{"compound": "nickel monotelluride", "space_group": "P4/nmm", "method": "GGA-PBEsol", "cell volume per atom [Å3/atom]": 19.6, "experimental value": "NiTe (P63/mmc): volume 18.45 Å³/atom (diffraction)"}
{"compound": "Na-Li-Cu-Sn compound NaLi5Cu3Sn3", "space_group": "P3m1", "method": "r²SCAN", "cell volume per atom [Å3/atom]": 16.4}
{"compound": "Ba4C7 (barium carbide)", "space_group": "I-42d", "method": "r2SCAN+rVV10", "cell volume per atom [Å3/atom]": 21.1}
{"compound": "Bi6O8Se", "space_group": "P4/mmm", "method": "r2SCAN+rVV10", "cell volume per atom [Å3/atom]": 18.8}
{"compound": "Cs2Cd2O3 (cesium cadmium oxide)", "space_group": "C2/m", "method": "r²SCAN", "cell volume per atom [Å3/atom]": 21.5}
{"compound": "Sr3Th2Sn2As6 (strontium thorium tin arsenide)", "space_group": "P-3m1", "method": "HSEsol", "cell volume per atom [Å3/atom]": 28.1}
{"compound": "ordered Cd0.25Zn0.75Se", "space_group": "P-43m", "method": "r2SCAN+rVV10", "cell volume per atom [Å3/atom]": 23.8}
{"compound": "La16YIr15O48 (lanthanum yttrium iridium oxide)", "space_group": "P-1", "method": "r2SCANh", "cell volume per atom [Å3/atom]": 12.8}
{"compound": "Lu9Zr10N20 (lutetium zirconium nitride)", "space_group": "R-3m", "method": "r²SCAN", "cell volume per atom [Å3/atom]": 12.7}
{"compound": "EuAg23MgAl7F48", "space_group": "P1", "method": "r²SCAN", "cell volume per atom [Å3/atom]": 13.0}
{"compound": "La2NiO4 (lanthanum nickel oxide)", "space_group": "Cmce", "method": "r2SCAN+U+rVV10", "cell volume per atom [Å3/atom]": 13.5, "experimental value": "volume 13.44 Å³/atom (diffraction)"}
{"compound": "Sr3YAlNb4SiO14", "space_group": "P2_1", "method": "r²SCAN", "cell volume per atom [Å3/atom]": 13.2}
{"compound": "SrSnAs2", "space_group": "C2/c", "method": "r2SCANh", "cell volume per atom [Å3/atom]": 29.7}
{"compound": "Ru2AlGe2", "space_group": "I4/mmm", "method": "r²SCAN", "cell volume per atom [Å3/atom]": 14.1}
{"compound": "CsTiVW7Si18N36", "space_group": "P-6m2", "method": "r²SCAN", "cell volume per atom [Å3/atom]": 13.3}
{"compound": "AgSb2Te3Cl", "space_group": "P2_1/m", "method": "r2SCAN+rVV10", "cell volume per atom [Å3/atom]": 28.9}
{"compound": "BeAl2SnN4", "space_group": "Pc", "method": "r²SCAN", "cell volume per atom [Å3/atom]": 10.7}
{"compound": "Li12Mg3Hf2Zr7N18", "space_group": "C2/m", "method": "r²SCAN", "cell volume per atom [Å3/atom]": 10.4}
{"compound": "Bi2Cr5O18 (bismuth chromium oxide)", "space_group": "P1", "method": "r2SCAN+rVV10", "cell volume per atom [Å3/atom]": 15.3}
{"compound": "Ir3Si4 (iridium silicide)", "space_group": "Pnma", "method": "r²SCAN", "cell volume per atom [Å3/atom]": 14.5}
{"compound": "SmPaO4 (samarium protactinium oxide)", "space_group": "R-3m", "method": "r²SCAN", "cell volume per atom [Å3/atom]": 13.4}
{"compound": "Co-Ni-Ga compound CoNiGa2", "space_group": "Fm-3m", "method": "r²SCAN", "cell volume per atom [Å3/atom]": 11.9}
{"compound": "ordered Ba0.5Sr0.5MgTaN3", "space_group": "Amm2", "method": "r²SCAN", "cell volume per atom [Å3/atom]": 14.3}
{"compound": "SrTi2O4 (strontium titanium oxide)", "space_group": "Cmcm", "method": "HSE", "cell volume per atom [Å3/atom]": 11.7}
{"compound": "Cs2HgBe11NiHf12Te12", "space_group": "P1", "method": "r2SCAN+rVV10", "cell volume per atom [Å3/atom]": 24.0}
{"compound": "ordered W0.5Mo1.5C", "space_group": "Pc", "method": "r²SCAN", "cell volume per atom [Å3/atom]": 12.4}
{"compound": "silicon monophosphide", "space_group": "P6_3/mmc", "method": "HSE", "cell volume per atom [Å3/atom]": 22.7, "experimental value": "SiP (Cmc21): volume 20.64 Å³/atom (293 K, diffraction)"}
{"compound": "Sr5Mn5O13 (strontium manganese oxide)", "space_group": "P4/m", "method": "r2SCAN+U", "cell volume per atom [Å3/atom]": 12.3, "experimental value": "volume 12.29 Å³/atom (293 K, diffraction)"}
{"compound": "LaSbSe", "space_group": "P4/nmm", "method": "r2SCAN+rVV10", "cell volume per atom [Å3/atom]": 27.9}
{"compound": "LiMoF7 (lithium molybdenum fluoride)", "space_group": "P2_13", "method": "r2SCAN+U+rVV10", "cell volume per atom [Å3/atom]": 12.5}
{"compound": "LaPd3Si (lanthanum palladium silicide)", "space_group": "P4/nmm", "method": "r²SCAN", "cell volume per atom [Å3/atom]": 18.8}
{"compound": "Sr3TeSe2", "space_group": "P-3m1", "method": "r2SCAN+rVV10", "cell volume per atom [Å3/atom]": 32.5}